First-principles data

Formula; Symmetry; System; lab value; Theory; Mean atomic volume [Å³/atom]
monoclinic ordered CdSe0.75Te0.25; Pm, no. 6; -; -; HSE; 31
cubic ordered Ga0.75Al0.25N; P-43m, no. 215; +1.6% isotropic strain within the (001) plane; -; PET-OMat-S (machine-learned potential); 12
monoclinic Ca2CdIBr5; Cm, no. 8; -; -; r2SCAN+D3(BJ); 33
TaNb3Mo4; Pmmm; -; -; HSE; 16
tetragonal ordered Sr0.5Ca0.5O; I41/amd, no. 141; -3% axial strain in the [110] direction; -; rigid-ion Morse (force field); 15
monoclinic CaZn2PI3; Pm, no. 6; -; -; r²SCAN; 34
InGaP2O8; C2; -; -; LDA; 14
tetragonal lead(II) bromide; P42/mnm, no. 136; -; PbBr2 (Pnma): volume 30.32 Å³/atom (diffraction); SevenNet-0 (machine-learned potential); 40
monoclinic Ag3AuC4N4S4; Pm, no. 6; -; -; GGA-PBEsol; 20
orthorhombic aluminium niobate; Cmmm, no. 65; -3% axial strain in the [100] direction; -; LDA; 10
B3NP2; Imm2; +2.4% uniaxial strain along [001]; -; r²SCAN; 10
monoclinic Cd5PbSe6; C2/m, no. 12; -; -; r²SCAN; 24
tetragonal Na2Rb2SSe; P4mm, no. 99; -; -; HSE; 33
TaNbCo4Al6; I4/mmm; -0.5% biaxial strain in the (100) plane; -; HSE; 13
orthorhombic ZrSi2C3; Imm2, no. 44; -; -; GGA-PBEsol; 12
hexagonal Zn3SeTe2; P63mc, no. 186; -; -; WC; 26
HfZrC2; Pmmn; -; -; r2SCAN+SOC; 13
ZnCdO2; P4/mmm; -; -; r2SCAN+D4; 12
monoclinic ordered Mg0.6Zn0.4S; C2/m, no. 12; -; -; r²SCAN; 17
orthorhombic ScInSnAl; Pmmm, no. 47; -; -; TM; 21
Ge2BiSbSe5; Cm; -0.5% uniaxial strain along [100]; -; HSE; 27
trigonal BaMgSbH; P3m1, no. 156; -; -; mBEEF; 26
trigonal ordered Sn0.125Ge0.75Si0.125; P3m1, no. 156; -; -; GFN1-xTB (tight binding); 25
tetragonal Zr2Se; P4/nmm, no. 129; -; Zr2Se (Pnnm): volume 19.98 Å³/atom (diffraction); r²SCAN; 22